Simulation summary

When orthorhombic Co4Fe2MnNi5 (space group Pmmm) (P = 12 GPa) is calculated with r2SCAN+rVV10, the magnetic moment is 1.56 μB/atom. We ran optB88-vdW on CdFeOS (space group R3m) (-1.5% uniaxial strain along [0001], other dimensions held) and found that its magnetic moment is 0.94 μB/atom. We ran PBEsol on orthorhombic B2Fe3Pd (space group Fmm2) and found that its magnetic moment is 1.05 μB/atom. When orthorhombic FeMnNaO4 (space group Imma) (-1.5% [001] uniaxial strain) is calculated with PBE, the magnetic moment is 0.26 μB/atom. We ran LDA on MnPtGa (space group P63/mmc) and found that its magnetic moment is 1.06 μB/atom. Experimentally, it has a saturation moment per atom of 1.05 μB (Ni2In type, powder, magnetometry). When NdPd2Si2 (space group I4/mmm) (+2.4% biaxial strain in the (001) plane) is calculated with WC, the magnetic moment is 0.67 μB/atom. When orthorhombic HfN4VZr2 (space group Pmm2) (moments aligned ferromagnetically) is calculated with PBEsol, the magnetic moment is 0.15 μB/atom. When MnCoPtNi (space group Pmmm) is calculated with revPBE, the magnetic moment is 1.13 μB/atom.